First-principles data

Crystal & Symmetry & Case & lab value & Theory & Remark & Result \\
\hline
HfTiN$_{2}$ & P4/nmm & (100) surface plane, thickness t = 6.3 Å & - & GGA-PBEsol & - & work function φ 3.05 eV \\
IrCo$_{3}$ & P-6m2 & neutral Co on the Ir site, 36-atom supercell & - & GGA-PBEsol & - & mean outward displacement of first-shell atoms from the defect site -0.029 angstrom; displacement d$_{max}$ of the most displaced host atom 0.032 angstrom \\
orthorhombic yttrium nickelate & - & - & - & GGA-PBE & - & ΔH$_{f}$ -2.19 eV/atom \\
WO$_{3}$ (tungstia) & P4/nmm & P-for-O substitution (next to 1 W), substituted fraction x = 1/24 & - & GGA-PBE & - & a 5.321 angstrom; unit-cell edge length c 4.353 angstrom; d$_{avg}$ (doped site to nearest atom) 2.257 angstrom; volume change per atom 7.453 % \\
KSbSe2 & P2/c & (001) surface, 12.5 Å film & - & HSE06@PBE & - & calculated band gap 1.68 eV \\
millerite (nickel sulphide) & - & (11-20) surface plane, thickness t = 4.7 Å & - & LDA & - & DOS within ~0.2 eV of E$_{F}$ 0.716 states/eV per atom \\
SiO2 & Pna21 & (010) surface, 10.6 Å film & SiO2 (phase not stated): electron affinity 0.9 eV & HSE06@PBE & - & EA 3.75 eV \\
cubic scandium(III) nitride & - & neutral Sc vacancy, 32-atom supercell & - & optB88-vdW & - & total spin magnetic moment of the cell 0.997 Bohr magnetons; largest single-site spin moment (m$_{max}$) 0.102 Bohr magnetons \\
ZrGeO$_{4}$ (zirconium orthogermanate) & Cmmm & - & ZrGeO4 (I41/a): highest zone-centre phonon 802 cm⁻¹ (powder, Raman spectroscopy) & r²SCAN & without LO-TO splitting & highest Γ-point phonon frequency 805 1/cm \\
HfSiC$_{2}$ & P3m1 & - & - & GGA-PBE & - & a 3.377 angstrom; unit-cell edge length c 5.377 angstrom; crystal density 7.211 g cm⁻³; average nearest-neighbor distance ⟨d$_{NN}$⟩ 1.957 angstrom; mean bond length at the Hf site for 4-fold coordination 2.127 angstrom \\
CoPtAgAl & F-43m & - & - & GGA-PBEsol & - & volume per atom 13.9 Å³ per atom \\
ZnCdHg$_{10}$Te$_{12}$ & P1 & - & - & PET-OMAD-S (machine-learned potential) & - & bulk modulus K 31 GPa \\
InGaS$_{2}$ & P-3m1 & two-dimensional structure, 2 layers thick & - & PBE+D3(BJ) & doubtful & EA 4.85 eV \\
2H-tungsten(IV) sulfide & P6$_{3}$/mmc & P-for-S substitution, +2% biaxial strain in the (0001) plane, 1/16 doping & - & r²SCAN & doubtful: it includes the strain energy of another functional's geometry & substitution energy 1.78 eV \\
BaHgO$_{2}$ & R-3m & (11-20) surface plane, thickness t = 4.2 Å & - & PBEsol+D3(BJ) & - & VBM depth below vacuum 3.84 eV \\
ZrTi$_{2}$N$_{3}$ & Immm & (001) surface plane, thickness t = 9.3 Å & - & GGA-PBEsol & doubtful: it includes the strain energy of another functional's geometry & E$_{surf}$ 3.09 J/m2 \\